Simulation summary

Sc4GeTe7 [P-3m1, No. 164], I_Te (site 4 of 4), 1 in 21 by rev-vdW-DF2 (remark: doubtful: the moment doesn't fit the electron count, so bands are partly filled on this k-mesh) → net spin magnetization integrated over the cell 0.625 μ_B, largest on-site spin moment 0.061 μ_B
CeLaO2Te [I4mm, No. 107] by HSE06 → largest on-site spin moment 0.963 μ_B
SnSi11 [R3], neutral Si vacancy (site 2 of 7), 24-atom cell, Si-rich by r2SCAN → defect formation energy 3.51 eV
CdZnMgO3 [Cm, No. 8] by r2SCAN → mass per unit volume 5.236 g cm⁻³, average nearest-neighbor distance ⟨d_NN⟩ 2.005 angstrom, lattice parameter a 12.36 angstrom, b lattice parameter 3.347 angstrom, c lattice constant 7.895 angstrom, conventional-cell β 103.7 degrees
BaSrTiSnO6 [Pmmm] by PBE (remark: doubtful: it includes the strain energy of another functional's geometry) → formation enthalpy -2.67 eV/atom
ordered Si0.5Sn0.5 [Imm2, No. 44], Mg_Si (site 2 of 3), 1 in 15 by PBE+D3(BJ) (remark: doubtful) → ΔE_sub 0.58 eV
zinc-blende ScN [F-43m, No. 216], Ge_N, 1 in 16 by PBE → net spin magnetization integrated over the cell 0.999 μ_B, largest on-site spin moment 0.275 μ_B
NbMnLiO4 [P4322, No. 95], N_O (site 1 of 2), 1 in 16 by PBE → ΔE_sub 3.54 eV
ordered PtAl1.5Ga0.5 [Pn-3m, No. 224] by r2SCAN → formation enthalpy -0.89 eV/atom
CSi5 [P-6m2, No. 187], Sb_Si (site 5 of 5), 1 in 30 by SCAN (remark: doubtful: it includes the strain energy of another functional's geometry) → ΔE_sub 1.55 eV
Pb4S2SeTe [C2/m] by PBEsol → formation enthalpy -0.49 eV/atom
NiPtGeSi [Pmn21, No. 31], (100) facet, 7.1 Å film by SevenNet-l3i5 (machine-learned potential) → surface energy per unit area 1.25 J/m²
Mo2WVSi8 [I-4m2, No. 119], neutral Va_Si (next to 2 Mo, 5 Si, 2 V and 1 W), 24-atom cell by PW91 → density of states N(E) averaged over approximately E_F ± 0.4 eV 0.462 states/eV per atom
NiCoGeSi [P21, No. 4], (100) facet, 13.7 Å film by r2SCAN+rVV10 → vacuum work function 4.74 eV
ScAlB2N4 [Pm] by PBEsol → static k value 14.0
GeSi3C3Sn [P3m1], (11-20) surface, 5.0 Å film by PBE (remark: doubtful: it includes the strain energy of another functional's geometry) → surface energy per unit area 1.08 J/m²
ordered ZnS0.2Se0.8 [I-4m2, No. 119] by PET-MAD-S 1.6 (machine-learned potential) → isotropic shear modulus μ (Hill approximation) 30.82 GPa, VRH-averaged elastic modulus E 79.55 GPa, second-order elastic constant C11 111.6 GPa, second-order elastic constant C12 28.26 GPa, second-order elastic constant C13 50.31 GPa, second-order elastic constant C33 89.20 GPa
Cu2NbTi [P2/m, No. 10], (100) facet, 9.6 Å film by PBEsol → surface energy per unit area 2.37 J/m²
ZnO [F-43m], (110) surface, 8.1 Å film by LDA → ionization potential (IP) 6.27 eV [experimental value: ZnO (P63mc): ionisation energy = 7.4 eV]
Ta2ScYO8 [P2, No. 3] by HSE06 → calculated largest gap near E_F 5.841 eV, calculated gap between the highest occupied and lowest unoccupied levels 5.841 eV
CdPb2Cl6 [P-31m] by PET-OMat-S (machine-learned potential) → mean atomic volume 30.1 A^3/atom
CuLaOSe [P4/nmm, No. 129], (100) facet, 8.0 Å film by PBEsol → ionization potential (IP) 3.67 eV
Mo2W2S5Se3 [P3m1, No. 156], neutral Mo_W (next to 3 S and 3 Se), 48-atom cell by r2SCAN+rVV10 → calculated largest gap near E_F 0.401 eV, calculated gap between the highest occupied and lowest unoccupied levels 0.401 eV
Al4CuRh [I422, No. 97], Au_Rh, 1 in 4 by rSCAN → density of states N(E) averaged over approximately E_F ± 0.4 eV 0.364 states/eV per atom
ReV2Al [Fm-3m, No. 225] by PBEsol → density of states N(E) averaged over approximately E_F ± 0.4 eV 1.137 states/eV per atom, maximum zone-centre phonon frequency ω_max of the modelled cell 363.2 cm⁻¹, energy of mixing ΔE_mix (reference states: AlRe3 and AlV3, both in space group Fm-3m) -144.9 meV/atom
ordered Sn0.125Si0.375Ge0.5 [P-43m, No. 215], neutral V_Ge, 32-atom cell by r2SCAN → avg. 1NN radial relaxation around the defect (+ outward, − inward) -0.429 angstrom, largest displacement of a host atom 1.546 angstrom
MgSrBaTeO6 [F-43m, No. 216] by PBEsol0 → calculated largest gap near E_F 4.580 eV, calculated gap between the highest occupied and lowest unoccupied levels 4.580 eV
Cu2O [Pn-3m], P substituting for O, 1 in 8 by PBEsol (remark: doubtful: the moment doesn't fit the electron count, so bands are partly filled on this k-mesh) → calculated largest gap near E_F 0.622 eV, calculated gap between the highest occupied and lowest unoccupied levels 0.000 eV [experimental value: undoped Cu2O (cuprite, Pn-3m): band gap = 2.17 eV]
NbPbO3 [Pm-3m, No. 221], Ga_Pb, 1 in 8 by SCAN → density of states N(E) averaged over approximately E_F ± 0.4 eV 0.367 states/eV per atom
α-GeSe [Pnma, No. 62], ultrathin sheet, 2 layers by HSE06@PBE → calculated energy band gap 1.50 eV [experimental value: GeSe (Pnma): band gap = 1.26 eV (nanostructure, 4 layers, diffuse reflectance)]
GeSi5 [I-4m2] by HSE06@PBE → calculated smallest valence-to-conduction band gap at the same k-point 1.162 eV
SnPbS2 [Amm2, No. 38], ultrathin sheet, 1 layer by LDA → cleavage energy 0.45 J/m²